Task: estimate the HSE06 hybrid DFT result for Ge2In2Te5 (space group P-3m1).
Answer: theoretical band-gap energy 0.0 eV

Q: What does HSE06 hybrid DFT give for MnRu2Sn (space group No. 166)?
A: The theoretical band-gap energy is 0.0 eV.

Q: What does HSEsol give for ZrFeRhGa (space group F-43m) (-0.75% biaxial strain in the (001) plane) (remark: doubtful)?
A: The theoretical band-gap energy is 0.7 eV.

Task: estimate the r2SCAN meta-GGA result for V6Mo3AlZn2 (space group No. 71).
Answer: theoretical band-gap energy 0.0 eV

Q: What does rev-vdW-DF2 give for Nb7Pt (space group No. 123)?
A: The theoretical band-gap energy is 0.0 eV.

Q: What does GW (G0W0 from r2SCAN) give for SnCdSeTe (space group No. 186)?
A: The theoretical band-gap energy is 0.9 eV.

Q: What does HSEsol+SOC give for Y2ZnGa3 (space group No. 156)?
A: The theoretical band-gap energy is 0.0 eV.

Q: What does HSE06 hybrid DFT give for MgCd4SeTe4 (space group Imm2) (on the lattice of MgZn4SeTe4)?
A: The theoretical band-gap energy is 2.2 eV.

Q: What does DFT (PBEsol) give for Al3As2Sb (space group No. 186)?
A: The theoretical band-gap energy is 0.7 eV.

Task: estimate the r2SCAN-L result for HfSnGe2O8 (space group No. 12).
Answer: theoretical band-gap energy 2.1 eV

Task: estimate the DFT (PBEsol) result for Na2TlInI4 (space group No. 10).
Answer: theoretical band-gap energy 2.2 eV

Task: estimate the DFT (PBEsol) result for Gd2N (space group No. 166).
Answer: theoretical band-gap energy 0.0 eV

Task: estimate the HSE06 hybrid DFT result for NaRa2O6Br (space group No. 225) (-1% biaxial strain in the (001) plane).
Answer: theoretical band-gap energy 2.9 eV

Task: estimate the PBE0 result for MgPb3Sn2S6 (space group C2/m) (at 4 GPa) (remark: doubtful: differences from other cells or methods may come from unequal k-meshes, smearings or other settings).
Answer: theoretical band-gap energy 0.8 eV

Task: estimate the HSE06+D3(BJ) result for 4H-gallium selenide (+2% uniaxial strain along [11-20], other dimensions held).
Answer: theoretical band-gap energy 1.6 eV
Measurements on GaSe (P63mc) find a band gap of 3.5 eV (film, 1 layer, 77 K, scanning tunnelling spectroscopy).

Q: What does HSE06 hybrid DFT give for V3Se (space group No. 223)?
A: The theoretical band-gap energy is 0.0 eV.